DFT results

According to GW (G0W0@PBEsol), B1 magnesium sulfide (under biaxial strain of +1% in the (001) plane) has a theoretical band-gap energy of 4.10 eV. In experiments on ZrS2 (P-3m1), the band gap is 1.68 eV (n-type). At the GW (G0W0@PBE) level, zirconium disulfide (ZrS2) (space group P-3m1) shows a theoretical band-gap energy of 1.51 eV. At the HSE06 level, the calcium cadmium cobalt oxide CaCdCo4O8 (space group F-43m) (under biaxial strain of +2% in the (001) plane) shows a theoretical band-gap energy of 3.58 eV. According to PBE, ordered Zr0.5Ti0.5GeSi (space group P2) (under biaxial strain of +0.5% in the (001) plane) has a theoretical band-gap energy of 0.00 eV. Experiment gives unstrained BaAl2B2O7 (R32) an optical gap of 6.19 eV. At the HSE06@PBE level, BaAl2B2O7 (space group R32) (under biaxial strain of +1.5% in the (0001) plane) shows a theoretical band-gap energy of 6.39 eV. At the optB86b-vdW level, ordered Ti0.4Zr0.6N (space group R-3m) shows a theoretical band-gap energy of 0.00 eV. According to HSE06@PBE, the potassium indium telluride KInTe2 (space group I4/mcm) (under biaxial strain of +4.5% in the (110) plane) has a theoretical band-gap energy of 1.67 eV. Experiment gives unstrained ZnO (P63mc) a band gap of 3.3 eV (298 K). According to PBE0@PBE, rock salt zinc oxide (uniaxial strain ε = -1% along [110]) has a theoretical band-gap energy of 3.40 eV. According to r2SCAN+SOC, a two-dimensional structure of GeBi2Te4 has a theoretical band-gap energy of 0.00 eV. According to WC, TaWCN (space group P3m1) has a theoretical band-gap energy of 0.00 eV. At the PBE level, the calcium zirconium molybdenum oxide CaZrMoO6 (space group P312) shows a theoretical band-gap energy of 2.59 eV. As measured, unstrained TaSe2 (P63/mmc) has a band gap of 0 eV (a metal, no gap). At the r2SCAN+rVV10 level, tantalum diselenide (TaSe2) (space group P63/mmc) (under biaxial strain of +1.5% in the (0001) plane) shows a theoretical band-gap energy of 0.00 eV. At the PBEsol level, TiGe (space group F-43m) (remark: doubtful: the gap is so narrow that the bands may be crossed or inverted) shows a theoretical band-gap energy of 0.13 eV. Experimentally, Zr0.5Ti0.5O2 (alloy, Pbcn) at ambient pressure has a band gap of 3.65 eV (diffuse reflectance at room temperature). At the PBE+U level, ordered Zr0.5Ti0.5O2 (space group P-4m2) (3 GPa) shows a theoretical band-gap energy of 2.83 eV. At the GW (G0W0@PBE) level, GaAl2BN4 (space group P3m1) shows a theoretical band-gap energy of 4.93 eV. At the r2SCAN+SOC level, Li2Sr6SbAsO12 (space group R-3) (under biaxial strain of -0.8% in the (11-20) plane) shows a theoretical band-gap energy of 3.89 eV. At the PBEsol+D3 level, In2GaP3 (space group I-4m2) shows a theoretical band-gap energy of 0.94 eV. In experiments on unstrained PbI2 (P-3m1), the band gap is 2.4 eV. According to PBE0, 2H-PbI2 (space group P-3m1) (+3% biaxial strain in the (0001) plane) has a theoretical band-gap energy of 3.47 eV. At the PBE0@PBE level, GaAlAsSb (space group R3m) shows a theoretical band-gap energy of 1.45 eV. According to PBE+D3, CdSnPbBr6 (space group P312) (at 8 GPa) has a theoretical band-gap energy of 1.02 eV. As measured, MoSSe (P3m1) has a band gap of 1.96 eV (film, 1 layer, 13 K, scanning tunnelling spectroscopy). At the vdW-DF2 level, 3R-MoSSe (space group R3m) (uniaxial strain ε = +1% along [11-20]) shows a theoretical band-gap energy of 0.61 eV. At the PBEsol level, the rubidium silver indium fluoride Rb2AgInF6 (space group Fm-3m) shows a theoretical band-gap energy of 1.52 eV. At the PBE level, ordered TaMoGe0.5Si3.5 (space group Imm2) shows a theoretical band-gap energy of 0.00 eV. According to r²SCAN, TiAl2 (space group Cmmm) (-0.75% biaxial strain in the (001) plane) has a theoretical band-gap energy of 0.00 eV.